## Zr3Sn3N8 [R-3m]
BLYP results
directionally averaged hole effective mass (harmonic mean): 1.051 mₑ

## NaP [P4/mmm]
MACE-MPA-0 (machine-learned potential) results
elastic modulus C44: 14.20 GPa
Hill-averaged Poisson ratio: 0.277
isotropic aggregate VP: 5.399 km/s
aggregate shear-wave velocity VS: 2.997 km/s
Debye temperature ΘD from the average sound velocity: 376.6 K

## Tl3VSe4 [I-43m]
DFT (LDA) results
volume per atom: 27.1 Å3/atom

## HgAl5 [P-6m2]
r²SCAN+D4 results
density of states within about 0.2 eV of the Fermi energy: 0.388 states/eV per atom

## α-TeVO4, +3% uniaxial strain along [100]
DFT-PBE results
volume per atom: 13.3 Å3/atom
experimental value: unstrained TeVO4 (P21/c): volume 13.41 Å³/atom (diffraction)

## Cd5ZnS6 [P3m1], +1% biaxial strain in the (0001) plane
DFT-PBEsol results
remark: doubtful
ε(0): 9.8

## SrSi2 [I4/mmm]
optB88-vdW results
remark: without LO-TO splitting
highest phonon wavenumber at q = 0 (without LO–TO splitting): 464 1/cm

## InAlSb2 [P-4m2]
PBE0 results
calculated smallest direct gap: 1.942 eV